Calculated properties

HISS+SOC gives W4SiC2P [P-6m2] a calculated band gap E_g of 0.0 eV.
HSE06 gives SrMgSe₂ [R-3m, #166] (+0.5% biaxial strain in the (0001) plane) a calculated band gap E_g of 3.1 eV.
r2SCAN predicts that CoPtCu [Imm2, #44] has a calculated band gap E_g of 0.0 eV.
EV93 gives Si [C2/m] a calculated band gap E_g of 0.6 eV. As measured, Si (phase not stated) has a band gap of 1.12 eV (298 K, indirect, bulk).
HSE06 gives defect stannite zinc gallium selenide [I-42m, #121] (on the lattice of ZnAl2Se4) a calculated band gap E_g of 2.1 eV. Experiment gives unstrained ZnGa2Se4 (defective stannite, I-42m) a band gap of 2.32 eV (single crystal, 298 K, optical absorption).
r²SCAN+D4 predicts that CuPS₃ [P4₂/mnm, #136] (+3.6% uniaxial strain along [001]) has a calculated band gap E_g of 1.3 eV. Experiment gives unstrained CuPS3 (P42/mnm) a band gap of 2.2 eV (298 K, UV-vis diffuse reflectance).
HSE06 gives AcScSeO₆ [P312, #149] a calculated band gap E_g of 4.0 eV.
PBEsol+D3(BJ) gives Cd₂ZnSeTeS [Cc, #9] a calculated band gap E_g of 1.3 eV.
HSE06 predicts that Na₄IrO₄ [C2/m, #12] has a calculated band gap E_g of 2.1 eV.
optB88-vdW gives Cu₂Ga₃ [P-3m1, #164] (+2.25% uniaxial strain along [0001]) a calculated band gap E_g of 0.0 eV.
TM gives rock-salt zirconium nitride [Fm-3m, #225] (-1.5% biaxial strain in the (111) plane) a calculated band gap E_g of 0.0 eV. Measurements on unstrained ZrN (NaCl type, Fm-3m) find a band gap of 0 eV (a metal, no gap).
HSE06 predicts that Zr4AsP [Imma] has a calculated band gap E_g of 0.0 eV.
HSE06 gives strontium orthogermanate [P2₁/m, #11] (at 4 GPa) a calculated band gap E_g of 5.7 eV.
TPSSh predicts that Tl₃NbSe₄ [I-43m, #217] has a calculated band gap E_g of 2.6 eV.
HSE06 predicts that Zr₂ZnC [P6₃/mmc, #194] has a calculated band gap E_g of 0.0 eV.
HSE06 predicts that calcium nitride bromide [R3m, #160] has a calculated band gap E_g of 3.6 eV.